## B1 zinc oxide
SevenNet-0 (machine-learned potential) results
remark: without LO-TO splitting
highest Γ-point phonon frequency: 217 cm⁻¹
observed: ZnO (P63mc): highest zone-centre phonon = 552 cm⁻¹ (the silent B1 mode, at 10 K, by inelastic neutron scattering, on a single crystal)

## ordered YSc1.5Ga0.5N3 (Cm)
MACE-MPA-0+D3(BJ) (machine-learned potential) results
remark: without LO-TO splitting
highest Γ-point phonon frequency: 636 cm⁻¹

## MoTiN2 (P-6)
PET-OMat-S (machine-learned potential) results
remark: without LO-TO splitting
highest Γ-point phonon frequency: 640 cm⁻¹

## rock-salt zirconium nitride (Fm-3m), -2.4% [001] uniaxial strain
DFT (PBE) results
remark: without LO-TO splitting
highest Γ-point phonon frequency: 540 cm⁻¹

## C15 PbAu2, +1.2% equibiaxial strain in (110)
SevenNet-0 (machine-learned potential) results
remark: without LO-TO splitting
highest Γ-point phonon frequency: 146 cm⁻¹

## MoSeTe (P63mc)
optB88-vdW results
remark: without LO-TO splitting
highest Γ-point phonon frequency: 305 cm⁻¹

## TiSi3C4 (P3m1)
DFT-LDA results
remark: without LO-TO splitting
highest Γ-point phonon frequency: 864 cm⁻¹

## L10 iron palladium
EAM (force field) results
remark: without LO-TO splitting
highest Γ-point phonon frequency: 243 cm⁻¹

## Li2Mg (Fd-3m), +2% equibiaxial strain in (001)
DFT-LDA results
remark: without LO-TO splitting
highest Γ-point phonon frequency: 533 cm⁻¹

## silicon diselenide (SiSe2) (Ibam), +0.75% equibiaxial strain in (100)
PBE+D3(BJ) results
remark: without LO-TO splitting
highest Γ-point phonon frequency: 490 cm⁻¹
observed: unstrained SiSe2 (bulk chain structure of edge-sharing tetrahedra, Ibam): highest zone-centre phonon = 515 cm⁻¹ (Raman)

## SnHfO4 (Cmmm), +2% equibiaxial strain in (001)
DFT (PBE) results
remark: without LO-TO splitting
highest Γ-point phonon frequency: 704 cm⁻¹

## rock-salt NbC (Fm-3m)
DFT (PBEsol) results
remark: without LO-TO splitting
highest Γ-point phonon frequency: 542 cm⁻¹
observed: zone-centre TO phonon = 17 THz (zone-centre optical mode, TO and LO not distinguished)

## In3GaAl2Sb6 (P-4m2), -2% biaxial strain in the (001) plane
MACE-MPA-0 (machine-learned potential) results
remark: without LO-TO splitting
highest Γ-point phonon frequency: 292 cm⁻¹

## Mg2SiGeO6 (R3)
MACE-MPA-0 (machine-learned potential) results
remark: without LO-TO splitting
highest Γ-point phonon frequency: 712 cm⁻¹

## ordered AlAs0.5Sb0.5 (P-4m2)
TPSS results
remark: without LO-TO splitting
highest Γ-point phonon frequency: 354 cm⁻¹

## LiI (P63/mmc)
DFT (PBE) results
remark: without LO-TO splitting
highest Γ-point phonon frequency: 323 cm⁻¹
observed: LiI (Fm-3m): highest zone-centre phonon = 144 cm⁻¹ (film, far-infrared transmission)

## Al4Cu3Ni5 (P3m1)
SevenNet-0 (machine-learned potential) results
remark: without LO-TO splitting
highest Γ-point phonon frequency: 295 cm⁻¹

## ThCu2Si2 (P4/nmm)
PET-MAD-S 1.6 (machine-learned potential) results
remark: without LO-TO splitting
highest Γ-point phonon frequency: 337 cm⁻¹

## GeSSe, isolated sheet, biaxially strained in plane by +3%
MACE-MPA-0 (machine-learned potential) results
remark: without LO-TO splitting
highest Γ-point phonon frequency: 286 cm⁻¹

## ordered Ge0.5Si0.5O2 (Cmmm), keeping the SnSiO4 lattice
DFT (PBE) results
remark: without LO-TO splitting
highest Γ-point phonon frequency: 692 cm⁻¹

## ordered In0.6Ga0.4P0.6As0.4 (R3m)
SevenNet-0 (machine-learned potential) results
remark: without LO-TO splitting
highest Γ-point phonon frequency: 318 cm⁻¹

## Al2SeS (P-6m2), -0.8% biaxial strain in the (0001) plane
PBE+D3(BJ) results
remark: without LO-TO splitting
highest Γ-point phonon frequency: 490 cm⁻¹

## Li4PbSe2I2 (P4/mmm), +1.2% uniaxial strain along [100]
DFT (PBE) results
remark: without LO-TO splitting
highest Γ-point phonon frequency: 408 cm⁻¹

## berndtite (tin disulfide) (P-3m1)
PBEsol+D3 results
remark: without LO-TO splitting
highest Γ-point phonon frequency: 338 cm⁻¹
observed: highest zone-centre phonon = 339 cm⁻¹ (single crystal, room-temperature far-infrared reflectivity)